Q: What does LDA give for rhombohedral MgAg in R-3m (remark: doubtful)?
A: The ⟨v_F⟩ is 10.71 10⁵ m/s.

Q: What does MACE-MPA-0 (machine-learned potential) give for tetragonal Ti2MnCo in P4/mmm?
A: The shear modulus (VRH average) is 74.08 GPa, the VRH-averaged elastic modulus E is 194.1 GPa, the elastic stiffness c11 is 307.1 GPa, the elastic stiffness c12 is 105.7 GPa, the elastic stiffness c13 is 110.3 GPa and the elastic stiffness c33 is 267.0 GPa.

Q: What does PBE give for Hf3MoN2 in Amm2?
A: The mean density of states in a window of roughly ±0.4 eV centred on E_F is 0.488 states/eV per atom.

Q: What does PBE0@PBE give for a tetragonal ordered Ba0.5Sr0.5O(110) slab in P4/mmm (8.0-Å-thick slab)?
A: The VBM depth below vacuum is 4.58 eV.

Task: estimate the LDA result for a sheet of BiInSe3 in C2/m (1 layer).
Answer: computed E_g 0.55 eV
Measurements on BiInSe3 (alloy, R-3m) find a band gap of 0.85 eV (film, optical).

Q: What does MACE-MPA-0 (machine-learned potential) give for triclinic Ga4Al2AsP5 in P1?
A: The volume is 21.4 Å3/atom.

Task: estimate the r2SCAN result for a neutral vacancy on the aluminum sublattice (V_Al) in tetragonal HfAl in P4/mmm (supercell size: 32 atoms).
Answer: mean density of states in a window of roughly ±0.4 eV centred on E_F 0.671 states/eV per atom

Q: What does PBE give for a neutral Al-on-Ru antisite (8-fold site) in Ru3Rh2NiAl6 in C2/m (24-atom cell, from the pure elements)?
A: The ΔE_f is 1.49 eV.

Task: estimate the PBEsol result for a tetragonal Mn2CoPd(110) slab in P4/mmm (8.3-Å-thick slab).
Answer: average distance from each atom to its closest neighbor 2.469 Å, slab thickness between the outermost nuclei 6.221 Å and shortest nearest-neighbor distance 2.356 Å

Task: estimate the PET-OMAD-S (machine-learned potential) result for tetragonal PtPdSi in I-4m2 (remark: doubtful; without LO-TO splitting).
Answer: maximum zone-center phonon frequency (no LO-TO splitting) 326 cm-1

Task: estimate the PBEsol result for a B2 NiMn(110) slab (4.1-Å-thick slab).
Answer: surface energy γ 2.04 J m-2

Q: What does PBEsol give for a monoclinic ordered PtGe0.5Si0.5(010) slab in P21/m (7.3-Å-thick slab)?
A: The mean density of states in a window of roughly ±0.2 eV centred on E_F is 0.403 states/eV per atom.

Task: estimate the r2SCAN result for a (001) slab of monoclinic cobalt monoaluminide (CoAl) in C2/m (15.5-Å-thick slab) (remark: doubtful: it includes the strain energy of another functional's geometry).
Answer: surface energy γ 2.01 J m-2

Q: What does PET-OMAD-S (machine-learned potential) give for a two-dimensional crystal of rhombohedral GST-124 (GeSb2Te4) in R3m (1 ML) (remark: doubtful: it includes the strain energy of another functional's geometry)?
A: The E_f is -0.08 eV/atom.

Q: What does r2SCAN give for a neutral vacancy on the titanium sublattice (V_Ti) in δ-titanium(II) hydride (supercell size: 48 atoms)?
A: The mean density of states in a window of roughly ±0.4 eV centred on E_F is 0.406 states/eV per atom.

Task: estimate the HSE03 result for chalcopyrite zinc germanium diphosphide in I-42d.
Answer: computed E_g 1.78 eV
Experiment gives it a band gap of 2.2 eV (chalcopyrite, 0 K, direct).

Q: What does revTPSS give for lanthanum substituting for strontium (La_Sr) in cubic Laves phase SrPt2 (substitution level 1/8)?
A: The mean density of states in a window of roughly ±0.4 eV centred on E_F is 0.585 states/eV per atom.

Q: What does optB88-vdW give for a neutral yttrium antisite on the titanium site (Y_Ti) in tetragonal YTiGe in P4/nmm (pure-element reservoirs, 24-atom supercell) (remark: doubtful: it includes the strain energy of another functional's geometry)?
A: The ΔE_f is 0.93 eV.

Q: What does PET-OMat-S (machine-learned potential) give for Ni3Ga2Sn2 in C2/m?
A: The volume is 16.6 Å3/atom.

Q: What does PBE give for an orthorhombic Fe2PtNi(110) slab in Pmmm (8.6-Å-thick slab)?
A: The net magnetic moment μ is 1.70 μB/atom.

Q: What does PBE give for a trigonal TiNbN2(11-20) slab in P3m1 (8.0-Å-thick slab)?
A: The average distance from each atom to its closest neighbor is 1.955 Å, the slab thickness between the outermost nuclei is 6.604 Å and the shortest nearest-neighbor distance is 1.895 Å.

Q: What does PBE give for trigonal rubidium hexafluorostannate(IV) (Rb2SnF6) in P-3m1?
A: The E_f is -2.75 eV/atom.

Q: What does PBE+D3(BJ) give for tetragonal ordered AuBr0.5Cl0.5 in I-4m2?
A: The bulk modulus B_0 is 19 GPa.

Q: What does PBE give for a 2H-aluminium nitride(11-20) slab (4.7-Å-thick slab)?
A: The conduction band minimum below the vacuum level is 3.34 eV.
Experimentally, AlN (wurtzite, P63mc) has an electron affinity of 1.9 eV (298 K).

Task: estimate the r2SCAN result for orthorhombic Ti9WGe6 in Amm2.
Answer: mean density of states in a window of roughly ±0.4 eV centred on E_F 0.722 states/eV per atom

Task: estimate the PBE result for orthorhombic ordered Hf0.75Ti0.25Si0.5Ge0.5 in Fmmm (remark: doubtful: the cell and its end members may not have kept one structure).
Answer: formation energy referenced to the Pmmm phases of Ti2SiGe and Hf2SiGe 13.98 meV atom⁻¹

Task: estimate the PBEsol result for platinum substituting for nickel (Pt_Ni) in cubic NbNiSi in F-43m (substitution level 1/8).
Answer: mean density of states in a window of roughly ±0.4 eV centred on E_F 0.691 states/eV per atom

Q: What does LDA give for low-cristobalite gallium(III) phosphate?
A: The volume is 13.3 Å3/atom.
Measurements on GaPO4 (C2221) find a volume of 13.89 Å³/atom (diffraction).

Task: estimate the r2SCAN result for the (110) surface of CsCl-type CsI in Pm-3m (9.6 Å film).
Answer: conduction band minimum below the vacuum level 1.03 eV
Experiment gives CsI (Pm-3m) an electron affinity of 0.1 eV.

Task: estimate the RPBE result for TiNbSi4 in Amm2 (remark: doubtful: it includes the strain energy of another functional's geometry).
Answer: E_f -0.44 eV/atom

Q: What does WC give for the (11-20) surface of In3Al2P3As2 in R3m (4.1 Å film) (remark: doubtful: it includes the strain energy of another functional's geometry)?
A: The surface energy γ is 0.59 J m-2.

Q: What does PET-OMAD-S (machine-learned potential) give for a neutral vacancy on the aluminum sublattice (V_Al) in theta-Al2Cu in I4/mcm (24-atom host supercell, Al-rich regime)?
A: The ΔE_f is 1.18 eV.